Calculated properties

- rhombohedral YZnAsO (R-3m): HSE06 hybrid DFT calculated least direct gap 1.51 eV, calculated band gap with spin-orbit coupling 1.33 eV, density 5.82 g/cm³, energy above competing phases 14 meV/atom; vs experiment: YZnAsO (P4/nmm): band gap 1.9 eV (optical)
- ceria (CeO2) (Fm-3m): HSE06 hybrid DFT calculated least direct gap 3.67 eV; vs experiment: smallest direct gap 3.27 eV (cubic fluorite, powder, UV-vis absorption)
- BaSrCaONF (Pnma): HSE06 hybrid DFT calculated least direct gap 2.74 eV, calculated band gap with spin-orbit coupling 2.70 eV, density 4.80 g/cm³, energy above competing phases 69 meV/atom
- tetragonal Cu2CdSiS4 (I-4): HSE06 hybrid DFT calculated least direct gap 2.59 eV, calculated band gap with spin-orbit coupling 2.57 eV; vs experiment: Cu2CdSiS4 (Pmn21): band gap 2.52 eV (powder, UV/Vis/NIR diffuse reflectance); Cu2CdSiS4 (wurtz-stannite, Pmn21): band gap 2.45 eV (300 K, indirect)
- rhombohedral Ag3In2(AsO4)3 (R-3c): HSE06 hybrid DFT calculated least direct gap 3.03 eV, calculated band gap with spin-orbit coupling 2.84 eV, density 5.25 g/cm³, energy above competing phases 41 meV/atom
- monoclinic Bi9AuNb4W4O36 (Pm): HSE06 hybrid DFT calculated least direct gap 2.82 eV
- HfMo6S14Br6Cl6 (R-3m): HSE06 hybrid DFT calculated least direct gap 2.84 eV
- orthorhombic strontium bismuth rhodium oxide Sr2BiRhO5 (Pnma): HSE06 hybrid DFT calculated least direct gap 1.02 eV, calculated band gap with spin-orbit coupling 0.63 eV
- Ba2(PO4)I (I4/mcm): HSE06 hybrid DFT calculated least direct gap 4.71 eV
- SrRu2O8 (I-4): HSE06 hybrid DFT calculated least direct gap 1.37 eV
- orthorhombic yttrium bismuth aluminum oxide YBiAl2O6 (Pmc21): HSE06 hybrid DFT calculated least direct gap 4.81 eV, calculated band gap with spin-orbit coupling 3.83 eV
- triclinic zinc tantalum oxide ZnTaO3 (P-1): HSE06 hybrid DFT calculated least direct gap 2.95 eV, calculated band gap with spin-orbit coupling 2.67 eV
- K3LiMgAlSbAs2 (Ibam): HSE06 hybrid DFT calculated least direct gap 1.79 eV, calculated band gap with spin-orbit coupling 1.67 eV
- pyrite-type GeN2 (Pa-3): HSE06 hybrid DFT calculated least direct gap 4.38 eV
- chalcopyrite BeCN2 (I-42d): HSE06 hybrid DFT calculated least direct gap 5.18 eV, density 3.38 g/cm³
- orthorhombic lutetium rhodium oxide LuRhO3 (Pca21): r2SCAN meta-GGA calculated least direct gap 1.21 eV; vs experiment: LuRhO3 (Pnma): band gap 2.2 eV
- tetragonal KBa5Po(BO3)3 (I4/mcm): HSE06 hybrid DFT calculated least direct gap 1.86 eV, calculated band gap with spin-orbit coupling 1.72 eV, density 5.15 g/cm³, energy above competing phases 22 meV/atom
- α-B2O3 (P3121): HSE06 hybrid DFT calculated least direct gap 8.71 eV
- MgInO(PO4) (P-1): HSE06 hybrid DFT calculated least direct gap 5.18 eV, calculated band gap with spin-orbit coupling 5.18 eV
- CsRbWMo2Tc3Sb3Se3 (P21/m): HSEsol calculated least direct gap 0.45 eV, density 6.78 g/cm³, energy above competing phases 78 meV/atom
- trigonal Nd6Ge2RuS14 (P3): HSE06 hybrid DFT (remark: 4f levels left out) calculated least direct gap 2.13 eV, calculated band gap with spin-orbit coupling 2.08 eV
- Rb2MgO2 (Ibam): HSE06 hybrid DFT calculated least direct gap 4.30 eV, calculated band gap with spin-orbit coupling 3.91 eV, density 3.94 g/cm³, energy above competing phases -8 meV/atom
- olivine-type cadmium orthogermanate (Pnma): HSE06 hybrid DFT calculated least direct gap 2.83 eV, calculated band gap with spin-orbit coupling 2.83 eV, density 6.21 g/cm³, energy above competing phases -41 meV/atom; vs experiment: band gap 3.15 eV (powder, photoelectrolysis spectra), density 6.4 g/cm³ (olivine, direct density measurement)
- OsInGaAl (Pmn21): r²SCAN+rVV10 calculated least direct gap 1.24 eV